CoSi2Sn [#127] by r2SCAN meta-GGA -> energy of formation 0.24 eV/atom
AgCrCsFeO9V2 [#11] by r2SCAN+U -> shear modulus 22 GPa, Young's modulus 56 GPa
CrTeI [Pmmn] by r2SCAN+rVV10 fit to orders -> magnon bandwidth by the fit to orders 98 meV, Curie-Weiss temperature by the fit to orders 410 K, mean-field Curie temperature by the fit to orders 410 K, spin-wave stiffness by the fit to orders 132 meV Å²
InMgO2 [#166] by r2SCAN meta-GGA -> net moment 0.00 μB/atom
ScTa3 [#12] by r2SCAN meta-GGA (remark: the magnetic order is undecided) -> net moment 0.16 μB/atom
Al2As4Sr3 [#15] by diffusion Monte Carlo on cohesion (with LDA's fixed nodes, against r2SCAN) -> correction by diffusion Monte Carlo to the cohesive energy -0.08 eV per atom
ordered Sn0.25Ge0.5Si0.25 [#122] by r2SCAN meta-GGA -> density 4.92 g/cm³, cohesive energy 3.88 eV/atom
KSbO3-type Bi3O11Os3 by DFT (PBEsol) -> shear modulus 78 GPa, Young's modulus 204 GPa
C2MoTa2 [#129] by r2SCAN meta-GGA -> density 13.30 g/cm³, energy above competing phases 8 meV/atom, cohesive energy 7.91 eV/atom, states at Fermi level 0.33 per eV per atom
CrNbP3 [#12] by r2SCAN+rVV10 -> volume 14.2 Å³/atom
Zr8CrCo15 [R-3m] by r2SCAN meta-GGA -> net moment 0.72 μB/atom
Al6Mn6NbSi8 [#139] by r2SCAN meta-GGA -> volume 12.3 Å³/atom
(01-11) La2Pd17 surface [#166] by r2SCAN meta-GGA -> surface energy 1.49 J/m2
MoNb2Zn6 [#65] by r2SCAN meta-GGA -> energy of formation -0.11 eV/atom
GeN [#166] by r2SCAN meta-GGA -> density 5.33 g/cm³, cohesive energy 4.25 eV/atom
AsS15Sm16 [#123] by r2SCAN meta-GGA -> density 6.70 g/cm³, energy above competing phases 2 meV/atom, states at Fermi level 0.41 per eV per atom
ilmenite-type CoO3Ti by r2SCAN+U -> volume 10.3 Å³/atom; vs measured: volume 10.31 Å³/atom (diffraction)
CdInLiMgTe4 [#82] by HSE06 hybrid DFT -> volume 34.1 Å³/atom
Ti6CN3 [P21/m] by r2SCAN meta-GGA -> energy of formation -1.39 eV/atom
AgBi3CaRhTi [#11] by r2SCAN meta-GGA (remark: the magnetic order is undecided) -> largest atomic moment 0.78 μB, magnetisation 0.03 T, size of the spin polarisation at Fermi level 17 %, lead of parallel spins over the best other order -1 meV per magnetic atom
O10Os2Ti3 [#136] by r2SCAN+U -> volume 10.6 Å³/atom
CrPdSe3 [#162] by r2SCAN+rVV10 -> energy of formation -0.50 eV/atom
cristobalite-type NOP [#24] by diffusion Monte Carlo on cohesion (with LDA's fixed nodes, against r2SCAN) -> correction by diffusion Monte Carlo to the cohesive energy -0.04 eV per atom
CuNi2O3 [#12] by HSE06 fit to orders, Monte Carlo (remark: classical, and 571 K with the quantum factor) -> Néel temperature by the fit to orders in HSE06 253 K
As2CCa5 [#12] by r2SCAN meta-GGA -> volume 25.9 Å³/atom
Ga3Si7Sr2 [#12], ISPIN = 1 by r2SCAN meta-GGA -> volume 22.6 Å³/atom
BaHfSe3 [#62] by r2SCAN+rVV10 -> density 6.65 g/cm³, cohesive energy 5.32 eV/atom
CuFe3Ta2 [#194] by r2SCAN meta-GGA -> energy of formation -0.04 eV/atom
CFe3Ti [#221] by DFT (PBEsol) -> volume 10.1 Å³/atom
AlCs4Cu5F24Li2 [#10] by r2SCAN+U -> volume 14.3 Å³/atom
F2INa15O18Sn4 [#3], start: HSE06 by derived from G0W0@HSE06 -> widening of HSE06's gap by G0W0 1.59 eV
Au2SbSe3 [#15] by r2SCAN+rVV10 -> net moment 0.00 μB/atom